Formula; Space group; System; Theory; Result; lab value
Ru2Rh3Co3; P3m1; -; DFT-r2SCAN; "DOS near EF (about ±0.2 eV) 1.020 states/eV per atom; spin polarization near the Fermi level -31.17 %; maximum site-projected spin moment 2.091 Bohr magnetons"; -
AuCu3-type ScPd3; -; using the LuPd3 cell parameters; DFT-PBE; "DOS near EF (about ±0.2 eV) 0.636 states/eV per atom; average Fermi velocity 3.745 10⁵ m/s; G_Hill 49.81 GPa; Hill-averaged Young's modulus 129.4 GPa; c11 151.7 GPa; c12 85.11 GPa"; -
FePtNi; Imm2; -; DFT-PBE; "DOS near EF (about ±0.2 eV) 0.810 states/eV per atom; average Fermi velocity 3.481 10⁵ m/s; spin polarization near the Fermi level -48.38 %; maximum site-projected spin moment 2.890 Bohr magnetons"; -
Ta2VN3; P-3m1; at 1.5 GPa; DFT-PBEsol; DOS near EF (about ±0.2 eV) 0.570 states/eV per atom; -
AuInO2; R-3m; -; DFT (LDA); "DOS near EF (about ±0.2 eV) 0.177 states/eV per atom; average Fermi velocity 1.922 10⁵ m/s; G_Hill 32.18 GPa; Hill-averaged Young's modulus 90.04 GPa; c11 186.8 GPa; c12 91.24 GPa"; -
RhHgPb4; I422; under uniaxial strain of +0.75% in the [100] direction; DFT-PBE; "DOS near EF (about ±0.2 eV) 0.594 states/eV per atom; E(ε) − E(0) 0.155 meV per atom; uniaxial normal stress (compression negative) 0.291 GPa"; -
TcN; Pm-3m; -; DFT-PBE; DOS near EF (about ±0.2 eV) 0.661 states/eV per atom; -
ScFeGe; P-62m; -; DFT-r2SCAN; "DOS near EF (about ±0.2 eV) 0.461 states/eV per atom; spin polarization near the Fermi level -15.24 %; maximum site-projected spin moment 2.934 Bohr magnetons"; ordered moment 0.53 μB (for Fe, at 4 K, by neutron diffraction, on a single crystal)